First-principles data

formula; symmetry; system; functional; remark; result; expt.
rhombohedral GaN2Sc; R-3m, #166; S_N, 1 in 14; DFT-PBE; -; "unit cell dimension a 3.178 Å; c-axis length 15.28 Å; average nearest-neighbor distance at the 6-coordinate dopant site 2.446 Å; per-atom volume change ΔV/V_0 4.609 %"; -
trigonal Be2CdHgS4; P3m1, #156; -; DFT-PBEsol; -; formation enthalpy -0.62 eV per atom; -
InGa5As6; P31m; (10-10) surface, 6.1 Å film; HSE06@PBE; -; conduction band minimum below the vacuum level 4.22 eV; -
HfO2; P42/nmc; (100) surface, 8.8 Å film; HSE06@PBE; -; conduction band minimum below the vacuum level 1.39 eV; HfO2 (phase not stated): electron affinity = 2.7 eV
hexagonal MoN2Nb(11-20); P-6m2, #187; 5.9 Å film; DFT-PBEsol; -; "mean nearest-neighbour distance 2.064 Å; distance between the top and bottom atomic planes of the slab 4.343 Å; minimum atomic pair distance r_min 2.018 Å"; -
FeC2N2Te2; C2/m; -; rev-vdW-DF2; -; atomic volume 18.3 A^3/atom; -
elemental rhodium; -; slab model of the (0001) surface, about 11 Å thick, with Pd for the outermost Rh; DFT-PBE; -; work function φ 5.10 eV; -
monoclinic NbTi5(010); Cm, #8; 5.7 Å film; DFT-PBE; -; calculated bandgap energy 0.00 eV; -
cubic LiMg3; Fm-3m, #225; -; DFT-PBEsol; -; "D_calc 1.560 g/cm³; unit cell dimension a 6.980 Å; Mg–neighbour distance averaged over the 8 closest atoms 3.023 Å"; -
orthorhombic FeHf5Sb2Sc; Amm2, #38; -; MACE-MPA-0 (machine-learned potential); -; "G_H 45.47 GPa; E_Hill 119.5 GPa; highest Γ-point phonon frequency of the simulation cell 201.5 cm⁻¹; energy relative to the composition-weighted average of Sc6FeSb2 and Hf6FeSb2 in their P-62m forms 43.84 meV atom⁻¹; Poisson's ratio from the Hill-averaged bulk and shear moduli 0.314; longitudinal wave velocity of the polycrystalline aggregate 3.902 km s⁻¹"; -
tetragonal NNbO(110); I41md, #109; 5.6 Å film; DFT-PBEsol; -; calculated bandgap energy 1.89 eV; NNbO (P21/c): optical gap = 2.1 eV (at an unstated temperature, on a film)
alpha-cristobalite silicon(IV) oxide; -; -; DFT-PBEsol; -; unit cell dimension a 5.014 Å; a = 4.971, c = 6.928 Å (α-cristobalite)
rhombohedral BiSbSeTe2; R3m, #160; ultrathin sheet, 3 layers; HSE06@PBE; -; calculated smallest direct gap 0.486 eV; -
TiFeCl6; R3; sheet, 1 layer; MACE-MPA-0 (machine-learned potential); doubtful: it includes the strain energy of another functional's geometry; formation enthalpy -1.34 eV per atom; -
monoclinic Mg4S3Te3Zn2; Cm, #8; -; DFT-PBEsol; -; formation enthalpy -0.88 eV per atom; -
tetragonal AlNaSi(100); P4/nmm, #129; 16.4 Å film; DFT-r2SCAN; -; VBM depth below vacuum 3.45 eV; -
trigonal C5Mo2TaW2; P3m1, #156; vanadium at the W position (site 1 of 2), 1 in 8; PET-OMAD-S (machine-learned potential); -; energy of substitution 0.04 eV; -
tetragonal N5Sc3Y2(110); I4/mmm, #139; 9.4 Å film; PET-OMat-S (machine-learned potential); -; surface energy γ 0.94 J m⁻²; -
WMoGe2Si2; P4mm; (110) surface, 4.6 Å film; DFT-PBEsol; -; density of states within about 0.2 eV of the Fermi energy 0.785 states/eV per atom; -
AuCuSn2; P3m1; -; LAK; -; formation enthalpy 0.04 eV per atom; -
rhombohedral MgO2Zn(11-20); R3m, #160; 9.8 Å film; PBE0@PBE; -; calculated smallest direct gap 4.389 eV; MgO2Zn (alloy, P63mc): band gap = 4.5 eV (film)
Li2BrCl; P4/mmm; -; DFT-PBE; -; "D_calc 2.818 g/cm³; mean nearest-neighbour distance 2.664 Å; Cl–neighbour distance averaged over the 6 closest atoms 2.670 Å; Br–neighbour distance averaged over the 6 closest atoms 2.670 Å"; -
PdIr; R-3m; (10-11) surface, 4.7 Å film; DFT-PBEsol; -; "mean nearest-neighbour distance 2.608 Å; distance between the top and bottom atomic planes of the slab 3.806 Å; minimum atomic pair distance r_min 2.566 Å"; -
SnCSi10; C222; -; LAK; doubtful: it includes the strain energy of another functional's geometry; formation enthalpy 0.19 eV per atom; -
CdTeMoO6; P-421m; sheet, 2 layers; r2SCAN+D3(BJ); -; calculated smallest direct gap 3.530 eV; bulk CdTeMoO6 (tetragonal, P-421m): band gap = 3.59 eV
monoclinic Pt2S2Se4Ti; Cm, #8; ultrathin sheet, 2 layers; PBE+D3(BJ); doubtful; VBM depth below vacuum 5.53 eV; -
orthorhombic zirconium titanate(100); Pmn21, #31; 3.9 Å film; DFT-PBEsol; -; VBM depth below vacuum 7.61 eV; -
B2 ruthenium monoaluminide; -; V_Ru⁰, 32-atom cell; DFT-PBEsol; -; density of states within about 0.4 eV of the Fermi energy 0.709 states/eV per atom; -
orthorhombic C5Nb2Ta3; Immm, #71; -; PET-OMat-S (machine-learned potential); without LO-TO splitting; ω_max(Γ) 608 cm⁻¹; -
monoclinic Bi4GeSnTe8; C2/m, #12; -; DFT-HSE06; -; calculated bandgap energy 0.77 eV; -
corundum-type In2O3; R-3c; (10-11) surface, 6.9 Å film; HSE06@PBE; -; conduction band minimum below the vacuum level 6.21 eV; In2O3 (Ia-3): electron affinity = 4.5 eV
rhombohedral InN2Sc(11-20); R-3m, #166; 8.2 Å film; DFT-PBE; -; surface energy γ 1.98 J m⁻²; -